{"formula": "SrP", "sg": "Immm", "experiment": "SrP (P-62m): volume 28.14 Å³/atom (diffraction)", "xc": "PET-OMat-S (machine-learned potential)", "volume per atom [Å3/atom]": 30}
{"formula": "CaLaZnNbO6", "sg": "P1", "xc": "SevenNet-0 (machine-learned potential)", "formation energy from the elements [eV atom⁻¹]": -2.7}
{"formula": "Cd2ZnSeTe2", "sg": "I-4m2", "xc": "DFT-LDA", "volume per atom [Å3/atom]": 29}
{"formula": "Cu2OSe", "sg": "I-42d", "xc": "GGA-PBEsol", "volume per atom [Å3/atom]": 15}
{"formula": "Ga2At3", "sg": "I41/amd", "case": "-0.75% biaxial strain in the (110) plane", "xc": "r2SCAN meta-GGA", "a [Å]": 6.689, "cell parameter along the c axis [Å]": 16.80, "density [g/cm³]": 6.802, "average nearest-neighbour interatomic distance [Å]": 3.351, "shortest At–neighbor distance in the first coordination shell [Å]": 3.336, "maximum distance from At to its first-shell neighbors [Å]": 3.436}
{"formula": "ZrTaSnS6", "sg": "P3m1", "case": "at 3 GPa", "xc": "HSE06+D3(BJ)", "density of states within about 0.2 eV of the Fermi energy [states/eV per atom]": 0.220}
{"formula": "CsBe2Cl5", "sg": "C2", "xc": "PET-OMat-S (machine-learned potential)", "formation energy from the elements [eV atom⁻¹]": -1.8}
{"formula": "PbSiGe6", "sg": "I-4", "xc": "DFT-LDA", "aggregate shear-wave velocity V_S [km/s]": 2.825, "Debye temperature Θ_D from the average sound velocity [K]": 326.3}
{"formula": "V5Ga", "sg": "P2/m", "xc": "GGA-PBEsol", "calculated energy gap [eV]": 0.0}
{"formula": "Pt5Au", "sg": "P4/mmm", "xc": "HSE06 hybrid DFT", "density of states within about 0.2 eV of the Fermi energy [states/eV per atom]": 0.657}
{"formula": "Sc3ZnN", "sg": "P63/m", "xc": "GGA-PBEsol", "volume per atom [Å3/atom]": 17}
{"formula": "LaInAl2N4", "sg": "I-4", "xc": "GGA-PBEsol", "arithmetic mean of the Voigt and Reuss shear moduli [GPa]": 39.16, "Hill-averaged Young's modulus [GPa]": 106.1, "elastic constant C11 [GPa]": 237.7, "elastic constant C12 [GPa]": 111.8, "elastic constant C13 [GPa]": 133.1}
{"formula": "Li2RhO2F", "sg": "P-3m1", "xc": "r2SCAN meta-GGA", "remark": "doubtful", "harmonic average of the effective mass of holes over crystal directions [m_0]": 5.261}
{"formula": "Ba3SrNb2O9", "sg": "P-3m1", "case": "(0001) plane strained biaxially by +1.2%", "experiment": "unstrained Ba3SrNb2O9 (P63/mmc): volume 16.33 Å³/atom (diffraction)", "xc": "GGA-PBEsol", "volume per atom [Å3/atom]": 16}
{"formula": "GaGeO3", "sg": "P-31m", "xc": "HSE06 hybrid DFT", "calculated energy gap [eV]": 3.9}
{"formula": "MgZr3As", "sg": "Pm-3m", "xc": "GGA-PBEsol", "bulk modulus B_0 [GPa]": 92}